DFT results

YAg2In [Fm-3m] by HISS => V/N 21.2 Å3/atom [experiment: volume 20.66 Å³/atom (diffraction)]
monoclinic ordered Mg0.5Cd0.5Te0.75S0.25 [No. 8] by HSE06 => V/N 31.4 Å3/atom
tetragonal Mg1 S1 Se2 Zn2 [No. 119], under biaxial strain of +3% in the (100) plane by BEEF-vdW => V/N 24.7 Å3/atom
trigonal S2 Sn1 Te2 Zr1 [No. 156] by rVV10 => V/N 28.0 Å3/atom
davemaoite (CaSiO3) [No. 221], under biaxial strain of +1.5% in the (110) plane by CHGNet 0.3.0+D3(BJ) (machine-learned potential) => V/N 9.4 Å3/atom [experiment: unstrained CaSiO3 (P-1): volume 13.36 Å³/atom (diffraction)]
InBiS [C2/m] by r2SCAN+rVV10 => V/N 29.9 Å3/atom
rhombohedral Fe1 K1 Lu2 O6 [No. 148] by PBEsol => V/N 13.5 Å3/atom
SnO2 [Pbca], +1% biaxial strain in the (001) plane by r2SCAN => V/N 11.1 Å3/atom [experiment: unstrained SnO2 (P42/mnm): volume 11.92 Å³/atom (diffraction)]
Ti4GaPb [P-6m2] by PBEsol => V/N 17.1 Å3/atom
orthorhombic As1 Ca2 Cl1 Mg2 Se2 [No. 44] by PBE0 => V/N 23.7 Å3/atom
Co3Cd2B2 [Cmmm] by PBEsol => V/N 11.3 Å3/atom
orthorhombic Al1 Zn2 [No. 65] by HSE06 => V/N 15.8 Å3/atom
monoclinic C3 In2 N6 [No. 12] by optB88-vdW => V/N 12.0 Å3/atom
tetragonal Cr4 Ru1 [No. 87] by HSE06 => V/N 11.6 Å3/atom
monoclinic ordered SnS1.5Te0.5 [No. 6] by BEEF-vdW => V/N 28.2 Å3/atom
rhombohedral B2 Ga1 O6 Sr1 [No. 148], under biaxial strain of +0.5% in the (0001) plane by HSE06 => V/N 11.4 Å3/atom
CsInW2O8 [P-3m1] by BLYP => V/N 22.7 Å3/atom
rhombohedral Cd1 In2 O6 Zn2 [No. 160] by Hartree-Fock => V/N 13.5 Å3/atom
tetragonal Ag1 Ni5 [No. 123] by OFR2 => V/N 11.5 Å3/atom
Ca3Sn2PbTe6 [C2/m] by N12 => V/N 32.0 Å3/atom
trigonal C1 Cr1 Ta1 [No. 156], under biaxial strain of +0.75% in the (11-20) plane by PBEsol => V/N 11.7 Å3/atom
rhombohedral Cd2 Co1 Mg1 O4 [No. 160] by r2SCAN (remark: not the ground state) => V/N 13.9 Å3/atom
AlBP2 [Pmn21] by PET-OMat-S (machine-learned potential) => V/N 15.9 Å3/atom
KRhS2 [R-3m] by r2SCAN => V/N 23.5 Å3/atom